Crystal; Space group; System; Functional; Remark; Result; experiment
rhombohedral Ag4Au; R-3m, no. 166; -; GGA-PBE; -; E_f -0.02 eV per atom; -
Ni3Fe; R-3m; at 9 GPa; r2SCAN meta-GGA; -; net magnetic moment μ 1.19 Bohr magnetons per atom; Ni3Fe (Cu3Au type, Pm-3m) at ambient pressure: saturation moment per atom 1.2 μB (ordered, approximate)
B2 LaZn; -; -; r2SCAN meta-GGA; -; "electronic density of states near the Fermi level (within about 0.2 eV) 1.008 states/eV per atom; average electron speed at the Fermi level 4.051 10⁵ m/s"; -
tetragonal CuRuTa2; P4mm, no. 99; -; GGA-PBEsol; -; lowest Γ-point phonon frequency excluding acoustic modes (imaginary reported as negative) 136.0 cm-1; -
BaMn2Bi2; I4/mmm; +1.2% biaxial strain in the (100) plane; GGA-PBEsol; -; net magnetic moment μ 0.00 Bohr magnetons per atom; -
cubic AlW3; Pm-3n, no. 223; -; PET-OMat-S (machine-learned potential); -; lowest Γ-point phonon frequency excluding acoustic modes (imaginary reported as negative) 113.4 cm-1; -
orthorhombic Au2O3; Fdd2, no. 43; -; AM05; -; electron effective mass m* 0.94 mₑ; -
hexagonal AlP3Sc2; P-6m2, no. 187; -; GGA-PBEsol; -; electronic density of states near the Fermi level (within about 0.2 eV) 0.189 states/eV per atom; -
CuInF4; Cmmm; +3.6% shear strain between [010] and [100]; GGA-PBE; -; "avg. NN distance rNN 2.144 angstrom; min. Cu–1NN distance 2.155 angstrom; maximum first-shell Cu–neighbour separation r_max 2.396 angstrom"; -
Ge3SiO8; R-3; +2.4% biaxial strain in the (0001) plane; GGA-PBEsol; -; mean atomic volume 8.7 Å^3/atom; -
wurtzite CuI; -; -; PET-OMat-S (machine-learned potential); doubtful: it includes the strain energy of another functional's geometry; E_f -0.24 eV per atom; CuI (F-43m): formation enthalpy -67.8 kJ/mol (298.15 K)
ZrPtPd2Si4; Pm; at 8 GPa; GGA-PBE; -; electronic density of states near the Fermi level (within about 0.2 eV) 0.298 states/eV per atom; -
BaCaHf2O6; Pm; -; DFT-LDA; -; "crystal density 7.637 g/cm3; avg. NN distance rNN 2.137 angstrom; cell length a 4.123 angstrom; lattice constant b 5.766 angstrom; lattice constant c 5.766 angstrom; average distance from the Hf site to its 6 nearest neighbors 2.051 angstrom"; -
cubic Cs2F6MoNa; Fm-3m, no. 225; +2.4% biaxial strain in (111), no Poisson relaxation; GGA-PBEsol; -; highest spin moment of any atom 2.524 Bohr magnetons; -
tetragonal Nb2O10SbTa; P4mm, no. 99; -; MACE-MPA-0 (machine-learned potential); -; mean atomic volume 19.2 Å^3/atom; -
monoclinic ordered W0.5Mo0.5Se0.25S0.25Te1.5; Pm, no. 6; -; rev-vdW-DF2; -; "cell length a 5.977 angstrom; lattice constant b 3.457 angstrom; lattice constant c 13.96 angstrom; crystal density 8.269 g/cm3; avg. NN distance rNN 2.607 angstrom; β (conventional cell) 91.28 deg"; -
3R-CuInO2; -; -; r2SCAN meta-GGA; -; mean atomic volume 13.7 Å^3/atom; volume 13.60 Å³/atom (diffraction)
cubic ErMo4Nb; F-43m, no. 216; -; PET-OMat-S (machine-learned potential); -; E_f 0.06 eV per atom; -
orthorhombic O3PbZr; Amm2, no. 38; (010)-plane biaxial strain: -0.5%; PW91; -; calculated Eg 2.69 eV; -
orthorhombic Ag6CdLi5Sn4; Fmm2, no. 42; -; GGA-PBE; -; mean atomic volume 18.9 Å^3/atom; -
nitratine (NaNO3); R-3c; at 6 GPa; PET-OMat-S (machine-learned potential); -; mean atomic volume 11.2 Å^3/atom; NaNO3 (R-3c) at ambient pressure: volume 12.28 Å³/atom (diffraction)
AlB2N3; P3m1; -; r2SCAN meta-GGA; doubtful: the average over energy may be far from the value at the Fermi level itself, and can even change the other way; electronic density of states near the Fermi level (within about 0.4 eV) 0.170 states/eV per atom; -
MoS2; -; ultrathin sheet, biaxial strain ε∥ = -0.5%; HSE06 hybrid DFT; doubtful: the step to a band edge, which was taken from another method's bands, may not hold here; calculated Eg 0.00 eV; -
Zr2P2ClBr; -; sheet; PET-MAD-S 1.6 (machine-learned potential); -; E_f -1.30 eV per atom; -
RuNiSnSi; Pmn21; +1.6% biaxial strain in the (100) plane; PET-MAD-S 1.6 (machine-learned potential); -; mean atomic volume 15.8 Å^3/atom; -
Ca2PBr; P-6m2; -; GGA-PBEsol; -; E_f -1.40 eV per atom; -
InGaAsSb; R3m; +2% biaxial strain in the (0001) plane, other dimensions held; r2SCAN meta-GGA; -; electronic density of states near the Fermi level (within about 0.2 eV) 0.073 states/eV per atom; -
monoclinic ordered Cd0.5Zn0.5WO4; P2, no. 3; -; CHGNet 0.3.0 (machine-learned potential); without LO-TO splitting; maximum zone-center phonon frequency (no LO-TO splitting) 827 cm-1; -
γ-HTi; P4_2/mmc, no. 131; -; GGA-PBE; -; E_f -0.37 eV per atom; -
tetragonal BBi2Ga; P-4m2, no. 115; at 4 GPa; GGA-PBE; -; mean atomic volume 25.2 Å^3/atom; -
GaScAl2O6; Pmma; Pmma order with 33% unlike pairs; GGA-PBEsol; -; E_f -2.84 eV per atom; -
hexagonal GaN; P6_3/mmc, no. 194; -; PBE+D2; -; ε∞ (isotropic average) 9.539; GaN (P63mc): electronic permittivity 5.35